Simulation summary

Task: estimate the r2SCAN meta-GGA result for triclinic strontium tellurite in P1.
Answer: electronic permittivity by r2SCAN 3.50

Q: What does r2SCAN, from the optical spectrum give for tetragonal BaPt<sub>2</sub>Al<sub>2</sub> in I4/mmm?
A: The plasma energy of the free electrons is 5.06 eV.

Task: estimate the r2SCAN+rVV10 result for Ba3Pt2Bi2I in R-3m.
Answer: density 8.16 g/cm³, energy above competing phases -18 meV/atom, cohesive energy 4.37 eV/atom and states at Fermi level 0.19 per eV per atom

Q: What does r2SCAN meta-GGA give for K4BaP2Se in I4/mcm?
A: The net magnetic moment is 0.00 μB per atom.

Q: What does HSE06 hybrid DFT give for orthorhombic lanthanum orthotantalate?
A: The calculated band gap is 4.94 eV.

Task: estimate the r2SCAN meta-GGA result for cubic LaRhGe in P2<sub>1</sub>3.
Answer: formation energy -0.96 eV per atom

Q: What does DFT (PBE) give for tetragonal MnCu<sub>2</sub>P<sub>2</sub> in P-4m2?
A: The largest atomic moment is 1.79 μB, the magnetisation is 0.00 T, the size of the spin polarisation at Fermi level is 0.0 % and the lead of parallel spins over the best other order is -20 meV per magnetic atom.

Q: What does Boltzmann equation in PET-MAD, on a structure that the potential relaxed and DFT didn't give for orthorhombic Sr<sub>2</sub>BiPO<sub>6</sub> in Cmc2<sub>1</sub> (temperature: 300)?
A: The share of the lattice thermal conductivity that is tunnelling between modes at 300 K by the Boltzmann equation in a learned potential is 18 %, the share of the heat-carrying phonons' scattering that is by four-phonon collisions at 300 K by the Boltzmann equation in a learned potential is 17 % and the free path beyond which half of the heat is carried at 300 K by the Boltzmann equation in a learned potential is 5.8 nm.

Q: What does r2SCAN meta-GGA give for monoclinic BaGa<sub>2</sub>As<sub>2</sub> in P2<sub>1</sub>/c?
A: The net magnetic moment is 0.00 μB per atom.

Q: What does HSE06 hybrid DFT give for orthorhombic Zn<sub>2</sub>VN<sub>3</sub> in Cmc2<sub>1</sub>?
A: The calculated band gap is 2.35 eV.
In the lab, Zn2VN3 (alloy, P63mc) shows a band gap of 2.15 eV (film, optical transmittance edge).

Q: What does HSE06 hybrid DFT give for monoclinic Na<sub>2</sub>(NO<sub>3</sub>)(OH) in Cm?
A: The calculated band gap is 4.43 eV.

Q: What does a learned potential, on a structure that the potential relaxed and DFT didn't give for tetragonal NaPbSnBi in P4mm?
A: The volume by a learned potential, on a structure that it relaxed and DFT didn't is 28.25 Å³ per atom, the formation energy by a learned potential, on a structure that it relaxed and DFT didn't is -0.074 eV per atom and the energy above rivals by a learned potential, on a structure that it relaxed and DFT didn't is 118 meV per atom.

Q: What does a calculation of effective masses (r2SCAN on HSE06's structure, without spin-orbit coupling) give for orthorhombic Zn<sub>2</sub>SeS in Cmmm?
A: The mean hole mass is 1.17 mₑ, the density-of-states mass of the electrons is 0.174 mₑ, the electron mass in the lightest direction is 0.165 mₑ, the electron mass in the heaviest direction is 0.187 mₑ, the electrons' distance to the next band at their edge is 1.21 eV and the density-of-states mass of the holes is 1.607 mₑ.

Task: estimate the r2SCAN+rVV10 result for monoclinic LiWO<sub>2</sub>N in Cc.
Answer: density 7.55 g/cm³, energy above competing phases 77 meV/atom and cohesive energy 5.88 eV/atom

Task: estimate the r2SCAN+rVV10 result for tetragonal WSF<sub>4</sub> in I4mm.
Answer: net magnetic moment 0.00 μB per atom

Task: estimate the r2SCAN meta-GGA result for orthorhombic TiVP in Pnma.
Answer: net magnetic moment 0.00 μB per atom

Task: estimate the r2SCAN, of the electrons alone, at long wavelengths result for trigonal GeSi<sub>2</sub>O<sub>6</sub> in P3<sub>1</sub>.
Answer: refractive index 1.597 and birefringence 0.013

Q: What does r2SCAN+rVV10 give for Cu2MgSiTe4 in P-42m?
A: The volume is 27.4 Å³ per atom.

Task: estimate the DD-r2SCANH with spin-orbit coupling result for chalcopyrite copper thiogallate.
Answer: excess of the least direct gap over the band gap by DD-r2SCANH 0.00 eV

Q: What does r2SCAN meta-GGA give for tetragonal Li<sub>2</sub>PtSi in P4/nmm?
A: The net magnetic moment is 0.00 μB per atom.

Task: estimate the DFT-LDA result for rhombohedral LuHg<sub>8</sub>Ga in R-3m (compare: mixture).
Answer: calculated band gap in LDA 0.00 eV

Q: What does r2SCAN meta-GGA give for rhombohedral UBe<sub>16</sub>C<sub>9</sub> in R-3m?
A: The volume is 7.3 Å³ per atom.

Task: estimate the r2SCAN meta-GGA result for rhombohedral NaH<sub>3</sub>F<sub>4</sub> in R32.
Answer: largest coupling of a longitudinal thickness vibration 1.8 %, largest longitudinal piezoelectric strain coefficient 11.6 pC/N, largest longitudinal piezoelectric stress coefficient 0.15 C/m², largest longitudinal piezoelectric voltage coefficient 280.0 mV m/N, hydrostatic piezoelectric coefficient 0.0 pC/N and largest piezoelectric shear coefficient 23.8 pC/N

Task: estimate the the Bethe-Salpeter equation (on r2SCAN's bands) result for rhombohedral BaCdBO<sub>3</sub> in R-3m.
Answer: binding energy of the lowest singlet exciton by the Bethe-Salpeter equation 0.793 eV, height of the first bright exciton above the lowest singlet 0.000 meV, separation of the lowest singlet from the first that isn't dark 0.000 meV, total oscillator strength of the first bright exciton 3.04 per nm³, best-polarised oscillator strength of the first bright exciton 4.6 per nm³ and height of the lowest singlet exciton above the lowest triplet 537.5 meV